Simulation summary

Crystal, Space group, System, lab value, Functional, Mean atomic volume [Å³ per atom]
orthorhombic Ta6MoW4Ir, Imm2, -, -, GGA-PBEsol, 16.3
orthorhombic Nb3V5Pd, Imm2, -, -, r2SCAN meta-GGA, 15.1
Ga3Al5N8, Pm, Pm order with 58% unlike pairs, -, GGA-PBEsol, 10.8
orthorhombic N, Immm, 3 GPa, -, HSE06+D3, 15.7
Hf2RhNi3Al2, P3m1, -, -, GGA-PBEsol, 14.5
orthorhombic Cr2Ru5Rh5, Pmmm, -, -, GGA-PBEsol, 13.1
tetragonal LaZn3Al, I4mm, "ε_[110] = +0.8%, uniaxial", -, WC, 19.1
NiAs-type MgTe, P63/mmc, +3% biaxial strain in the (0001) plane, unstrained MgTe (P63mc): volume 33.00 Å³/atom (diffraction), TPSS, 27.7
CrPt3S8, C2/m, -, -, rev-vdW-DF2, 17.7
monoclinic Mn6ZnSn, Pm, -, -, GGA-PBEsol, 12.7
TaNb5C3Te6, Cm, -, -, rVV10, 20.8
orthorhombic Bi2TeO6, Aea2, -, -, MACE-MPA-0+D3(BJ) (machine-learned potential), 13.9
monoclinic Lu6Se5, C2/m, "biaxial ε∥ = +1.6%, (001) plane", -, PET-OMat-S (machine-learned potential), 24.0
tetragonal CoPt2Ni3Si6, P4mm, -, -, MACE-MPA-0 (machine-learned potential), 12.7
tetragonal FeCo2Ga4, I4/mmm, "biaxial ε∥ = -1.2%, (001) plane", -, GGA-PBEsol, 12.7
tetragonal NbRuN, P4/nmm, -, -, MACE-MPA-0 (machine-learned potential), 12.2
orthorhombic Al2SiO5, Pnnm, -, volume 10.69 Å³/atom (diffraction), SevenNet-0+D3(BJ) (machine-learned potential), 10.8
monoclinic YScTl2Se4, P2/m, -, -, GGA-PBEsol, 26.4
monoclinic Ga2Al2NP3, Cm, "biaxial ε∥ = +2%, (100) plane", -, GGA-PBEsol, 17.9
tetragonal ZrPt6Ag, P4/mmm, -, -, MS-PBEl, 15.6
orthorhombic Nb2WMoSe8, Pmm2, "ε_[100] = +1.5%, uniaxial", -, r²SCAN+D3(BJ), 21.5
orthorhombic Hf5ZrZn2O2, Amm2, -, -, r2SCAN meta-GGA, 16.3
trigonal Ga3Al3P4N2, P3m1, -, -, PBE0, 16.8
monoclinic RuBi2O6, C2/m, "biaxial ε∥ = -0.8%, (100) plane", -, SevenNet-0 (machine-learned potential), 13.8